Computed values

## Mg2PN3 [Cmc21]
HSE06 results
calculated band gap Eg: 5.11 eV
expt.: band gap 5.0 eV (powder, diffuse reflectance)

## GeSc₃Se₂ [Immm], (103) facet
r2SCAN results
E_surf: 0.68 J/m²

## zinc blende boron arsenide
r2SCAN results
density: 5.20 g/cc
energy relative to competing phases: 19 meV/atom
cohesive energy (E_coh): 4.63 eV/atom
expt.: density 5.22 g/cm³ (zincblende, 300 K)

## NbSi₂Zr₂ [P4/mbm]
r2SCAN results
enthalpy of formation: -0.91 eV/atom

## BaCe₂O₆Sr [Pmc2₁], wavelength: 248, thickness: 2000, diameter: 50, bias: 3, gap: HSE06, bands: semilocal
a photodiode's simulation (drift-diffusion, with HSE06's gap and AMSET on r2SCAN's bands) results
photodiode cut-off frequency: 0.37 GHz
quantum efficiency η at λ = 248 nm: 100 %
product of 3 dB bandwidth and QE: 0.37 GHz
J_sat: 64.2 A/cm²

## BaCuLaTe₃ [Pnma]
r2SCAN results
density: 5.88 g/cc
energy relative to competing phases: -17 meV/atom
cohesive energy (E_coh): 4.32 eV/atom

## FePt₅ [Cmmm]
r2SCAN results
density: 19.16 g/cc
energy relative to competing phases: -3 meV/atom
cohesive energy (E_coh): 5.73 eV/atom
DOS(EF): 0.71 per eV per atom

## HfO₄Sr₂ [P4₂/ncm]
PBE0 results
enthalpy of formation: -3.27 eV/atom

## arsenic selenide (As₂Se₃) [Pnma]
MPB, on r2SCAN with the gap of HSE06 results
remark: the shortest wavelength that was tried
short-wavelength limit of anomalous group-velocity dispersion in a waveguide: 1169 nm

## O₆Sr₅Y [C2/m]
r2SCAN results
V/N: 16.4 A^3/atom

## alarsite (aluminum arsenate)
r2SCAN results
incompressibility: 34 GPa
expt.: bulk modulus 36 GPa (trigonal)

## Rb2BaO2 [P21/c]
PBE0 results
net magnetization: 0.00 μ_B/atom

## Al₂BeN₄Si [I4̄2m]
r2SCAN results
lattice thermal conductivity along the most conductive direction at 300 K (BTE, r2SCAN): 118.41 W/(m K)
relative increase in r²SCAN κ_lat at T = 300 K on removing phonon-isotope scattering: 1.05 %

## Al₂SeSi [I4̄2d], gap: own, wavelength: 589, thickness: 500
r2SCAN with independent particles and r2SCANh's gap results
spread of the absorption onset energy E_onset between polarisations: 0.04 eV
α(589 nm): 0.01 per μm
theoretical maximum solar cell efficiency for a film 500 nm thick: 8.4 %
high-frequency dielectric constant ε∞ in the independent-particle approximation: 8.49

## CInZr₂ MAX phase [P6₃/mmc]
r2SCAN results
density: 6.98 g/cc
energy relative to competing phases: -37 meV/atom
cohesive energy (E_coh): 6.17 eV/atom
DOS(EF): 0.26 per eV per atom
expt.: density 7.1 g/cm³

## chalcopyrite-type N₂NaP
HSE06 results
calculated smallest direct band-gap energy Eg,dir: 6.31 eV
density: 3.17 g/cc
energy relative to competing phases: -178 meV/atom

## Ge2TeSe [R3m]
HSE06 results
calculated smallest direct band-gap energy Eg,dir: 0.90 eV

## Na₂O₄SnZn [Pc]
HSE06 results
calculated band gap Eg: 3.47 eV

## α-Bi2O3 [P21/c]
HSE06 results
enthalpy of formation: -1.11 eV/atom
expt.: formation enthalpy -573.9 kJ/mol

## Ag₂Au₃Mg [Cmmm], (151) facet
r2SCAN results
WF: 4.41 eV

## Co₂CrGa Heusler alloy
r2SCAN results
incompressibility: 217 GPa

## TbFe6Ge6 [Cmcm]
r2SCAN results
V/N: 14.3 A^3/atom
expt.: volume 14.19 Å³/atom (diffraction)

## Ag2CdGeTe4 [I-4], temperature: 300
Boltzmann equation in PET-OMAD, on a structure that the potential relaxed and DFT didn't results
MLIP-BTE fraction of phonon thermal conductivity arising from intermode tunneling at 300 K: 7.36 %
fraction of the scattering of heat-carrying phonons arising from four-phonon (4ph) processes at 300 K in a Boltzmann transport calculation with a machine learning interatomic potential (MLIP): 26.1 %
phonon mean free path at 50% cumulative lattice thermal conductivity at 300 K (BTE, machine-learning potential): 43.7 nm
lattice thermal conductivity along the a axis at 300 K from the Boltzmann transport equation with a machine learning interatomic potential: 1.22 W/(m K)
MLIP-BTE κl ∥ b at 300 K: 1.22 W/(m K)
lattice thermal conductivity κL in the c direction at 300 K from the phonon BTE with a machine learning interatomic potential: 1.18 W/(m K)

## Cu₂HgO₄ [C2/m], gap: HSE06, wavelength: 207, period: 83, width: 25, height: 125
r2SCAN with the gap of HSE06, with independent particles results
index of refraction of the film at 207 nm: 1.93
film extinction coefficient at 207 nm: 1.17